{"formula": "Sc2Au2Sn", "sg": "P4/mbm", "case": "(101) surface", "xc": "r2SCAN", "surface energy σ [J m-2]": 1.26}
{"formula": "SmRhGe3", "sg": "I4mm", "xc": "r2SCAN", "incompressibility [GPa]": 110}
{"formula": "Hf2CoAs", "sg": "P21/m", "case": "(111) surface", "xc": "r2SCAN", "electron work function [eV]": 4.03}
{"formula": "(012) Dy2PdGe surface", "sg": "P21/m", "xc": "r2SCAN", "electron work function [eV]": 3.63}
{"formula": "ordered Sc2Te2.5Se0.5", "sg": "C2/m", "xc": "r2SCAN", "density ρ [g/cm³]": 5.12, "decomposition energy ΔEd (compound minus competing phases) [meV per atom]": 92, "cohesive energy [eV per atom]": 4.44, "DOS at the Fermi level [per eV per atom]": 0.16}
{"formula": "Na3Sc2IrO6", "sg": "C2/m", "xc": "r2SCAN", "magnetic moment per atom [μB/atom]": 0.00}
{"formula": "La2SiO2", "sg": "I4/mmm", "xc": "r2SCAN", "cell volume per atom [Å³ per atom]": 22.4}
{"formula": "(211) full-Heusler Cu2MnSn surface", "xc": "r2SCAN", "surface energy σ [J m-2]": 1.01}
{"formula": "PdSO3 (palladium sulfite)", "sg": "P21/m", "xc": "vdW-DF3-opt2", "magnetic moment per atom [μB/atom]": 0.00}
{"formula": "Co21Sn2B6", "sg": "Fm-3m", "lab value": "saturation moment per atom 0.514 μB (tau (Cr23C6 type), per Co atom, extrapolated to 0 K and infinite field)", "xc": "PBEsol", "magnetic moment per atom [μB/atom]": 0.66}
{"formula": "PF5 (phosphorus pentafluoride)", "sg": "P63/mmc", "case": "(11-22) slab", "xc": "r2SCAN+rVV10", "surface energy σ [J m-2]": 0.12}
{"formula": "V3GeC", "sg": "Cmcm", "xc": "r2SCAN", "calculated band gap [eV]": 0.00}
{"formula": "(10-12) CaIr3B2 surface", "sg": "P6/mmm", "xc": "r2SCAN", "electron work function [eV]": 3.84}
{"formula": "Bi2Fe4O9", "sg": "Pbam", "lab value": "ordered moment 3.73 μB (single crystal, for Fe, 15 K, single-crystal neutron diffraction)", "xc": "r2SCAN+U", "highest magnetic moment on any atom [Bohr magnetons]": 3.95, "magnetisation μ0M [T]": 0.00, "min(E_non-FM) − EFM [meV per magnetic atom]": -191}
{"formula": "(100) K2CuAs surface", "sg": "Cmcm", "xc": "r2SCAN+rVV10", "ionization potential [eV]": 1.66}
{"formula": "BaCo2(AsO4)2 (BCAO)", "sg": "R-3", "xc": "r2SCAN", "density ρ [g/cm³]": 5.21, "decomposition energy ΔEd (compound minus competing phases) [meV per atom]": 2, "cohesive energy [eV per atom]": 4.78}
{"formula": "HgBiSb", "sg": "C2/m", "xc": "r2SCAN+rVV10", "cell volume per atom [Å³ per atom]": 30.3}
{"formula": "(111) Zr2MoIn surface", "sg": "Fm-3m", "xc": "r2SCAN", "surface energy σ [J m-2]": 1.91}
{"formula": "(010) La2RuC4 surface", "sg": "Ibam", "xc": "r2SCAN", "electron work function [eV]": 1.71}
{"formula": "Ca2CrO4", "sg": "Pna21", "xc": "r2SCAN+U", "remark": "the magnetic order is undecided", "magnetic moment per atom [μB/atom]": 0.00}
{"formula": "V2O3(SO4)2", "sg": "C2/c", "xc": "r2SCAN+rVV10", "calculated band gap [eV]": 2.35}
{"formula": "Dy3FeSi2", "sg": "Pnma", "xc": "r2SCAN", "incompressibility [GPa]": 72}
{"formula": "Si2BP", "sg": "I-42d", "xc": "r2SCAN+rVV10", "density ρ [g/cm³]": 2.69, "decomposition energy ΔEd (compound minus competing phases) [meV per atom]": 36, "cohesive energy [eV per atom]": 5.08}
{"formula": "MgSO4", "sg": "Pnma", "xc": "r2SCAN", "high-frequency relative permittivity": 2.47, "min. optical phonon freq. (Γ point) [1/cm]": 87, "highest zone-centre phonon wavenumber with the longitudinal-optical (LO) correction [1/cm]": 1290}
{"formula": "karrooite (magnesium dititanate)", "lab value": "Young's modulus 250 GPa (298 K)", "xc": "r2SCAN", "modulus of rigidity (G) [GPa]": 79.3, "modulus of elasticity in tension [GPa]": 207}
{"formula": "GdScSi", "sg": "I4/mmm", "xc": "r2SCAN", "highest magnetic moment on any atom [Bohr magnetons]": 7.32, "magnetisation μ0M [T]": 1.35, "absolute DOS spin polarization at EF [%]": 59, "min(E_non-FM) − EFM [meV per magnetic atom]": 51}
{"formula": "Fe5Co3", "sg": "Im-3m", "xc": "r2SCAN", "modulus of rigidity (G) [GPa]": 121, "modulus of elasticity in tension [GPa]": 304}
{"formula": "K2CaI4", "sg": "Pbam", "xc": "diffusion Monte Carlo on cohesion (with LDA's fixed nodes, against r2SCAN)", "diffusion Monte Carlo correction to the cohesive energy [eV per atom]": 0.09}
{"formula": "clinoenstatite-type magnesium metagermanate", "lab value": "bulk modulus 131 GPa (high-clinoenstatite, elastic wave velocity), volume 10.88 Å³/atom (293 K, diffraction)", "xc": "AFQMC on the volume (with the RPA's size correction)", "AFQMC bulk modulus [GPa]": 118.4, "equilibrium volume V0 from auxiliary-field QMC [Å³ per atom]": 10.89, "auxiliary-field quantum Monte Carlo correction to the volume [%]": 0.2}
{"formula": "SrCd(CO3)2", "sg": "R-3", "xc": "r2SCAN", "magnetic moment per atom [μB/atom]": 0.00}
{"formula": "Fe3O4", "sg": "Cmcm", "case": "start: HSE06", "xc": "spin-polarised G0W0@HSE06", "E(lowest unoccupied d) − E_CBM (G₀W₀/HSE06) [eV]": 0.00}
{"formula": "laihunite (Fe3Si2O8)", "lab value": "density 3.967 g/cm³ (laihunite, directly measured, natural mineral)", "xc": "r2SCAN+U", "density ρ [g/cm³]": 4.08, "decomposition energy ΔEd (compound minus competing phases) [meV per atom]": 44}